{"compound": "orthorhombic Ti2Cl3Br3", "space_group": "Amm2, orthorhombic", "method": "rev-vdW-DF2", "formation energy from the elements [eV/atom]": -1.66}
{"compound": "NbAg5", "space_group": "P4/mmm", "system": "on the lattice of ZrAg5", "method": "r²SCAN", "average nearest-neighbour interatomic distance [Å]": 2.926, "average of the 12 shortest interatomic distances from the Nb site [Å]": 2.966}
{"compound": "Ba2NiOsO6", "space_group": "Fm-3m", "observed": "ordered moment 2.13 μB (for Ni, 5 K, neutron powder diffraction in 45 kOe)", "method": "LDA", "density of states N(E) averaged over approximately E_F ± 0.2 eV [states/eV per atom]": 0.688, "spin polarisation of the electronic states near the Fermi level [%]": 45.70, "largest local magnetic moment (spin contribution) [μ_B]": 1.506}
{"compound": "Pb7S3Se3Te", "space_group": "R3m", "method": "r²SCAN", "average volume per atom [A^3/atom]": 28.9}
{"compound": "orthorhombic V4Mn3Ru", "space_group": "Pmmm, orthorhombic", "method": "PBEsol", "density of states N(E) averaged over approximately E_F ± 0.2 eV [states/eV per atom]": 0.599}
{"compound": "cubic HfRuRhIn", "space_group": "P-43m, cubic", "method": "GAM", "calculated bandgap energy [eV]": 0.00}
{"compound": "trigonal NaK5P2", "space_group": "P3m1, trigonal", "method": "HSEsol", "calculated direct band gap [eV]": 0.896}
{"compound": "orthorhombic Ca3Mg", "space_group": "Cmcm, orthorhombic", "system": "+0.75% [001] uniaxial strain", "method": "MEAM (force field)", "average volume per atom [A^3/atom]": 37.2}